First-principles data

compound	space group	system	experimental value	theory	remark	result
perovskite BaZrS3	Pnma	-	-	r2SCAN+rVV10	-	net spin moment 0.00 μB/atom
monoclinic Cr14La14O39	C2, no. 5	-	-	r2SCAN+U	-	crystal density 6.67 g/cm^3; ΔE vs. competing phases 48 meV atom⁻¹
monoclinic AlCd4PTe4	P21, no. 4	-	-	r2SCAN+rVV10	-	heat of formation -0.50 eV atom⁻¹
rhombohedral IrBa3O6	R-3, no. 148	-	-	DFT-r2SCAN	-	net spin moment 0.00 μB/atom
Cu3ScO3	P-1	-	-	r2SCAN+rVV10	-	calculated E_g 0.98 eV
CrNiSi2	P21	-	-	DFT-r2SCAN	the magnetic order is undecided	net spin moment 0.23 μB/atom
triclinic Au10Se15S7O21	P1, no. 1	spin-restricted	-	r2SCAN+rVV10	-	heat of formation -0.67 eV atom⁻¹
monoclinic Ag2S2O5	C2, no. 5	-	-	r2SCAN+rVV10	-	mean atomic volume 14.4 A^3/atom
monoclinic BaN2	C2/c, no. 15	-	volume = 18.39 Å³/atom (295 K, diffraction)	DFT-r2SCAN	-	mean atomic volume 18.6 A^3/atom
rhombohedral Ir3NiFe6	R3m, no. 160	-	-	DFT-r2SCAN	-	highest magnetic moment on any atom 3.26 μB; J_s 2.00 T; absolute spin polarisation at the Fermi level 71 %; energy by which FM order is favored over the best competing order 29 meV per magnetic atom
tetragonal MoTa2C2	P4/nmm, no. 129	-	-	DFT-r2SCAN	-	heat of formation -0.59 eV atom⁻¹
CrRhPt2	P4/mmm	-	-	DFT-r2SCAN	-	bulk modulus K 237 GPa